Computed values

With r²SCAN+rVV10, we obtain for C22H40N14S4 [P-1, triclinic] a volume of 9.5 Å³/atom.
With r²SCAN+U, we obtain for KPu2O7 [Pm, monoclinic] a volume of 18.5 Å³/atom.
With DFT-r2SCAN, we obtain for Hf2NbSi2 [P4/mbm, tetragonal] a volume of 17.2 Å³/atom.
With r²SCAN+rVV10, we obtain for Cs3TlCu2Br8 [P-3m1, trigonal] a volume of 35.5 Å³/atom.
With DFT-r2SCAN, we obtain for MgTa3Fe8 [P3m1, trigonal] a volume of 13.4 Å³/atom.
Calculations on Ta2Au [I4/mmm, tetragonal] with DFT-r2SCAN yield a volume of 17.6 Å³/atom.
With r²SCAN+U+rVV10, we obtain for Rb2NaCu2Br6 [C2/m] a volume of 31.3 Å³/atom.
Calculations on C13H19NO [Cc, monoclinic] with r²SCAN+rVV10 yield a volume of 8.1 Å³/atom.
Calculations on C12H24Si3 [Fdd2, orthorhombic] with r²SCAN+rVV10 yield a volume of 10.3 Å³/atom.
Calculations on Fe5Sn7 [I4mm] with DFT-r2SCAN yield a volume of 19.5 Å³/atom.
Calculations on Li3Hg2Tl [P4/mmm, tetragonal] with DFT-r2SCAN yield a volume of 18.8 Å³/atom.
Calculations on TlPdInCl6 [P312, trigonal] with r²SCAN+rVV10 yield a volume of 28.4 Å³/atom.
Calculations on Sr2InGa3Al4 [P-4m2, tetragonal] with DFT-r2SCAN yield a volume of 22.2 Å³/atom.
Calculations on Ba2CuRuO6 [I4/mmm, tetragonal] with DFT-r2SCAN yield a volume of 13.1 Å³/atom.
With r²SCAN+U, we obtain for Ac3CuMn2O9 [P-3m1, trigonal] a volume of 12.3 Å³/atom.
Calculations on Sr2MgAg6 [P-3m1, trigonal] with DFT-r2SCAN yield a volume of 23.2 Å³/atom.
Calculations on Li7Sn2 [Cmmm] with DFT-r2SCAN yield a volume of 17.7 Å³/atom. Experiment gives Li7Sn2 (Cmmm) a volume of 17.84 Å³/atom (diffraction).
With DFT-r2SCAN, we obtain for Rb2Pt3US6 [Fmmm] a volume of 25.4 Å³/atom. As measured, it has a volume of 24.43 Å³/atom (100 K, diffraction).
With DFT-r2SCAN, we obtain for Mg6CuGa2 [P-62m, hexagonal] a volume of 19.0 Å³/atom.
With DFT-r2SCAN, we obtain for Sc2Hf2Co3 [R-3m, rhombohedral] a volume of 17.1 Å³/atom.
With DFT-r2SCAN, we obtain for Nb6WRh [Pm-3] a volume of 17.4 Å³/atom.
With r²SCAN+rVV10, we obtain for Rb3Tl3AgCl8 [C2/m] a volume of 34.4 Å³/atom.
Calculations on SrLaAgSe3 [P21/m, monoclinic] with r²SCAN+rVV10 yield a volume of 27.6 Å³/atom.
Calculations on NaBi(SeO4)2 [C2/m] with DFT-r2SCAN yield a volume of 15.6 Å³/atom.
With DFT-r2SCAN, we obtain for Sr9In3N2 [P-3m1, trigonal] a volume of 32.9 Å³/atom.
Calculations on CuSc2NpO8 [C2/m, monoclinic] with r²SCAN+U (remark: Its Cu is formally divalent, but has no moment here. Opposed spins weren't tried, and may lie lower and have a far wider gap, so this state and its values may be false) yield a volume of 12.2 Å³/atom.
Calculations on La4SbSe3 [I4/mmm] with r²SCAN+rVV10 yield a volume of 29.9 Å³/atom.
With DFT-r2SCAN, we obtain for Eu2CrH6 [Fm-3m, cubic] a volume of 11.2 Å³/atom.
With DFT-r2SCAN, we obtain for Y2Cu3In5 [Ibam, orthorhombic] a volume of 21.2 Å³/atom.
With r²SCAN+rVV10, we obtain for C13H12N4O9S [P-1, triclinic] a volume of 9.5 Å³/atom.
Calculations on KLiPaSe3 [Cmcm, orthorhombic] with r²SCAN+rVV10 yield a volume of 27.4 Å³/atom.
With DFT-r2SCAN, we obtain for YCuGa3 [I4mm, tetragonal] a volume of 17.6 Å³/atom.